rhombohedral SrSc2SnO6 (No. 155), 8 GPa / DFT (PBE) / lattice parameter along the a axis 5.605 Å / c-axis lattice parameter 13.82 Å / ρ 5.196 g cm⁻³ / mean NN distance 2.033 Å / distance from oxygen to the closest atom in its first coordination shell 1.994 Å / maximum distance from O to its first-shell neighbors 2.180 Å
monoclinic Hf3SiO8 (No. 12) / GW (G0W0@PBE) / calculated direct gap Eg,dir 4.326 eV
Hf2ZrSe6, sheet, -3% biaxial strain in its plane / DFT (PBE) / workfunction 5.10 eV
orthorhombic ordered W0.5Mo0.5O3 (No. 35), uniaxial strain ∥ [001]: +3% / DFT (PBE) (remark: doubtful) / direction-averaged hole mass mh (harmonic mean) 1.612 mₑ
MgSe (P63mc), +1.2% shear strain between [11-20] and [1-100] / SCAN / calculated direct gap Eg,dir 3.166 eV; vs experiment: unstrained MgSe (zinc blende, F-43m): band gap = 4.05 eV (300 K)
hexagonal Ba3SrNb2O9 (No. 194) / DFT (r2SCAN) / volume per atom 16.6 Å³/atom; vs experiment: volume = 16.33 Å³/atom (diffraction)
TiPtS2Se2 (Pm) / r2SCAN+D3(BJ) / calculated direct gap Eg,dir 0.822 eV
Ba2FeVO6 (Pmm2), -4.5% biaxial strain in the (100) plane / hybrid DFT (HSE06) / calculated electronic band gap 0.00 eV
HfSnS4, sheet / DFT (PBE) / ΔHf -0.93 eV/atom
SnPbBi4Te8, 2D sheet / DFT (r2SCAN) (remark: doubtful: the gap is so narrow that the bands may be inverted) / average electron effective mass 0.12 mₑ
tetragonal La2FeAlO6 (No. 123), 20 GPa / PBE+U (remark: doubtful) / largest atomic spin magnetic moment 4.029 μB
MgCd3Hg3Te7 (R3m) / DFT (PBEsol) (remark: doubtful: the gap is so narrow that the bands may be crossed or inverted) / calculated direct gap Eg,dir 0.022 eV